Bi2Ni2SrBa3O12 (P-4m2, No. 115) / DFT (PBEsol) / reflectance at 589 nm: 45.58 % / real part of the complex refractive index at 589 nm: 1.206 / imaginary part of the refractive index at 589 nm: 1.999 / real part of the complex refractive index at 193 nm: 2.332 / imaginary part of the refractive index at 193 nm: 0.613
Ti3WTaC5 (R3m, No. 160) / PET-MAD-S 1.6 (machine-learned potential) / wavenumber of the lowest-lying optical phonon at the Brillouin zone centre (negative if imaginary): 68.36 1/cm
wurtzite InP (P63mc), -2.4% biaxial strain in the (10-10) plane / GFN1-xTB (tight binding) / average volume per atom: 26 Å^3/atom; vs experimental value: unstrained InP (F-43m): volume = 25.41 Å³/atom (diffraction)
WNi3 (P4/mmm) / DFT-LDA / near-Fermi-level density of states (DOS, window half-width ≈ 0.2 eV): 1.392 states/eV per atom / average v_F: 2.439 10⁵ m/s